Computed values

With PET-OMAD-S+D3(BJ) (machine-learned potential), we obtain for BeZn2Se2Te [P3m1] (biaxially strained by +0.75% in the (10-10) plane) a mean atomic volume of 22 Å³ per atom.
With DFT (PBEsol), we obtain for AgGa6Sn [Cmmm] (atomic ordering with P4/mmm symmetry) a mean atomic volume of 19 Å³ per atom.
With r2SCAN meta-GGA, we obtain for TaV3Co4Ge4 [Cm] a mean atomic volume of 13 Å³ per atom.
Calculations on KZnInCl6 [P312] with DFT (PBEsol) yield a mean atomic volume of 27 Å³ per atom.
With MACE-MPA-0 (machine-learned potential), we obtain for In4NP2Sb [P3m1] (P3m1 ordered phase, 20% dissimilar pairs) a mean atomic volume of 26 Å³ per atom.
Calculations on TiZr2C2 [Immm] with HSE06 hybrid DFT yield a mean atomic volume of 14 Å³ per atom.
With PET-MAD-S 1.6 (machine-learned potential), we obtain for InSbCl6 [C2/m] a mean atomic volume of 29 Å³ per atom.
Calculations on YCuSnS3 [P21/m] with PET-MAD-S 1.6 (machine-learned potential) yield a mean atomic volume of 22 Å³ per atom.
Calculations on TaTiRu10 [Pmmm] with r2SCAN meta-GGA yield a mean atomic volume of 14 Å³ per atom.
Calculations on MnCo7 [Fm-3m] with MEAM (force field) yield a mean atomic volume of 11 Å³ per atom.
Calculations on K4HF3 [Pm-3m] with DFT (PBEsol) yield a mean atomic volume of 19 Å³ per atom.
With HSE06 hybrid DFT, we obtain for BaOsF6 [R-3m] (10 GPa) a mean atomic volume of 13 Å³ per atom.
With r2SCAN meta-GGA, we obtain for Ca2AlTaO6 [Fm-3m] a mean atomic volume of 11 Å³ per atom.
With r2SCAN meta-GGA, we obtain for Cs2H2SSe [P1] a mean atomic volume of 32 Å³ per atom.
With r2SCAN meta-GGA, we obtain for V3Mn2ReCo3Pt3 [P-1] (remark: doubtful) a mean atomic volume of 13 Å³ per atom.
Calculations on Fe3C [R-3c] (FM configuration) with DFT (PBEsol) yield a mean atomic volume of 10 Å³ per atom. In experiments on Fe3C (Pnma), the volume is 9.66 Å³/atom (4 K, diffraction).